Formula; Space group; Functional; Modulus of rigidity (G) [GPa]; Tensile modulus [GPa]; experiment
rock-salt TiN; Fm-3m; r2SCAN meta-GGA; 203; 495; shear modulus 192 GPa (cubic), Young's modulus 343 GPa
Pt5Ge; Cmmm; r2SCAN meta-GGA; 42; 118; -
B2 ReTi; -; r2SCAN meta-GGA; 79; 214; -
K2SnTe4Zn; I-42m, #121; r2SCAN meta-GGA; 12; 30; -
MgZnSnO4; Imma; r2SCAN+rVV10; 75; 195; -
Ag16PdIn15Te24Se8; P1; r2SCAN+rVV10; 13; 36; -
PbTe4Y5; I4/m, #87; r2SCAN+rVV10; 34; 86; -
Nb5W4; I4/mmm, #139; r2SCAN meta-GGA; 69; 187; -
Au4La3Li4; Immm, #71; r2SCAN meta-GGA; 17; 47; -
hexagonal close-packed Ti; -; r2SCAN meta-GGA; 54; 140; shear modulus 44 GPa, Young's modulus 116 GPa (α, hcp, annealed)
Li2O4Te; P4_122, #91; r2SCAN+D4; 47; 118; -
Be2FeNi3; P4/mmm, #123; r2SCAN meta-GGA; 114; 287; -
Cu3MgO14V4; P1, #1; r2SCAN+U; 31; 82; -
Au5Pb; P-62m, #189; r2SCAN+rVV10; 19; 52; -
Nb2OsTc; Fm-3m, #225; r2SCAN meta-GGA; 111; 293; -
Al2C2Nb3Ti; P3m1, #156; r2SCAN meta-GGA; 122; 297; -